Calculated properties

With optB86b-vdW, we obtain for A15 AuTa3 (Pm-3n) a density of states within about 0.2 eV of the Fermi energy of 1.474 states/eV per atom. Calculations on AlFeLa2O6 (C2/m) with RPBE (remark: doubtful: it includes the strain energy of another functional's geometry) yield a formation enthalpy of -2.75 eV per atom. Calculations on open-framework Si (Si24) with vdW-DF-C09 yield a calculated band gap of 0.48 eV. In experiments on it, the band gap is 1.3 eV (Si24, orthorhombic, direct, approximate value). Calculations on TiNiNa2O4 (P2/m) (+0.75% isotropic strain within the (100) plane) with PBEsol+U yield a max. atomic spin moment ms of 1.741 Bohr magnetons. Calculations on AlGaHgO4 (R3m) (+3% [11-20]/[0001] shear strain) with PET-MAD-S 1.6 (machine-learned potential) yield an energy relative to the unstrained structure of 1.507 meV/atom and a shearing stress (τ) of 1.465 GPa. With GGA-PBEsol, we obtain for MoP (P-6m2) (-3% isotropic strain within the (0001) plane) an atomic volume of 13.6 Å3/atom. In experiments on unstrained MoP (P-6m2), the volume is 14.35 Å³/atom (diffraction). With DFT-LDA, we obtain for Ge2InGaSe5 (P3m1) a calculated band gap of 0.00 eV. With GGA-PBE, we obtain for V3HfO8 (Immm) a formation enthalpy of -2.58 eV per atom.